First-principles data

Crystal  Space group  Method  Formation energy [eV/atom]  expt.
HfPd  P4/nmm  MACE-MPA-0 (machine-learned potential)  -0.68  HfPd (Cmcm): formation enthalpy = -134.8 kJ/mol, or -0.6986 eV/atom (high-temperature mixing calorimetry at 1400 K)
monoclinic Ca4Mg2BiAsSb2  Pm  GGA-PBEsol  -0.88  -